Calculated properties

Task: estimate the r2SCAN+rVV10 result for K2S3O10 (C2, monoclinic).
Answer: mean atomic volume 15.9 Å^3/atom

Task: estimate the r2SCAN+D4 result for BiLi4S2Cl3 (R-3m, rhombohedral).
Answer: E_f -1.59 eV per atom

Task: estimate the DFT-r2SCAN result for YRbTe2 (R-3m, rhombohedral).
Answer: density ρ 4.74 g/cm³, decomposition energy ΔEd (compound minus competing phases) -130 meV atom⁻¹ and cohesive energy per atom 4.02 eV per atom

Task: estimate the DFT-r2SCAN result for UBaRa2O6 (Fm-3m, cubic).
Answer: net magnetization 0.00 Bohr magnetons per atom

Q: What does DFT-r2SCAN give for LiGa(CO3)2 (R-3)?
A: The net magnetization is 0.00 Bohr magnetons per atom.

Task: estimate the DFT-r2SCAN result for FeTiSi (Ima2, orthorhombic) (spin-unpolarized).
Answer: bulk elastic modulus 205 GPa

Q: What does DFT-r2SCAN give for L12 Co3Ta (Pm-3m, cubic)?
A: The maximum local magnetic moment is 0.84 Bohr magnetons, the saturation magnetization is 0.45 T, the absolute value of the spin polarization at EF is 92 % and the FM stabilisation energy against the most favourable competing order is 25 meV per magnetic atom.

Task: estimate the r2SCAN+rVV10 result for Cs3AsCl6 (R-3c, rhombohedral).
Answer: density ρ 3.12 g/cm³, decomposition energy ΔEd (compound minus competing phases) 48 meV atom⁻¹ and cohesive energy per atom 3.11 eV per atom

When K2TeBr6 (P21/c) is measured, the optical gap is 2.17 eV (optical).
Q: What does DFT-HSE06 give for cubic K2TeBr6 (Fm-3m, cubic)?
A: The computed energy gap is 2.37 eV.

Task: estimate the r2SCAN+rVV10 result for PbCs2O3 (Cmcm, orthorhombic).
Answer: density ρ 6.53 g/cm³, decomposition energy ΔEd (compound minus competing phases) -70 meV atom⁻¹ and cohesive energy per atom 3.63 eV per atom

In experiments on CuCa2O2Cl2 (I4/mmm), the Néel temperature is 247 K (by neutron diffraction, on a single crystal).
Q: What does r2SCAN linear response, Monte Carlo give for CuCa2O2Cl2 (I4/mmm, tetragonal)?
A: The AFM transition temperature T_N from linear-response Jij is 241 K.

Task: estimate the DFT-PBE result for AuLiSb (F-43m, cubic).
Answer: E_f -0.47 eV per atom

Task: estimate the DFT-r2SCAN result for BeMgH4 (I4_1/amd, tetragonal).
Answer: E_f -0.17 eV per atom

Q: What does r2SCAN+U give for Fe3CaO6 (R-3, rhombohedral)?
A: The net magnetization is 0.10 Bohr magnetons per atom.

In experiments on Cd0.5Ca0.5O (alloy, Fm-3m), the optical gap is 2.83 eV.
Q: What does r2SCANh give for CdCaO2 (P6_3/mmc, hexagonal)?
A: The computed energy gap is 2.82 eV.

Q: What does DFT-r2SCAN give for P2SeS2 (P4_32_12, tetragonal)?
A: The mean atomic volume is 30.3 Å^3/atom.